Calculated properties

NiYSb in No. 194
functional: r2SCAN
calculated band-gap energy: 0.00 eV

NaLa(CO₃)₂ in Pmc2₁
functional: HSE06
calculated band-gap energy: 6.63 eV

SrAu4Bi in F-43m
functional: r2SCAN
calculated band-gap energy: 0.00 eV

AuLaSi in No. 71
functional: HSE06
calculated band-gap energy: 0.00 eV

Zr2Fe2Zn in Immm
functional: r2SCAN
calculated band-gap energy: 0.00 eV

KSb$_{2}$ in No. 12
functional: HSE06
calculated band-gap energy: 0.70 eV

Ni$_{2}$MgO$_{4}$ in No. 88
functional: HSE06
calculated band-gap energy: 1.95 eV

Sm2NiMnO6 in P21/c
functional: r²SCAN+U
remark: 4f levels left out
calculated band-gap energy: 2.02 eV
lab value: Sm2NiMnO6 (P21/c): band gap = 1.2 eV (nanostructure, UV-visible)